When O₅TaV (I4mm, No. 107) is calculated with DFT-r2SCAN, the calculated minimum direct band gap is 0.423 eV.
When Sb₆Se₅Te (P3m1, No. 156) is calculated with DFT-PBEsol (remark: doubtful: the gap is so narrow that the bands may be crossed or inverted), the calculated minimum direct band gap is 0.126 eV.
When I₃P (R3̄, No. 148) (at 8 GPa) is calculated with rev-vdW-DF2, the calculated minimum direct band gap is 1.334 eV.
When TiGeO4 (F-43m) is calculated with GW (G0W0 from PBE), the calculated minimum direct band gap is 6.946 eV.
When ScBN2 (P3m1) is calculated with DFT (LDA), the calculated minimum direct band gap is 2.281 eV.
We ran HSEsol on 2H-GeSi and found that its calculated minimum direct band gap is 0.978 eV.
When WSeTe (P-6m2) is calculated with DFT (LDA), the calculated minimum direct band gap is 0.764 eV.
When CuGaSeTe (Cc) is calculated with PBE+D3, the calculated minimum direct band gap is 0.277 eV. Experimentally, CuGaSeTe (I-42d) has a band gap of 1.5 eV (film, optical transmittance and reflectance).